How well do first-principles methods describe KBC3F5 (P21/c)?

Volume. Calculations give 12.6 Å³/atom with r2SCAN. Measurements give 12.63 Å³/atom (173 K, diffraction).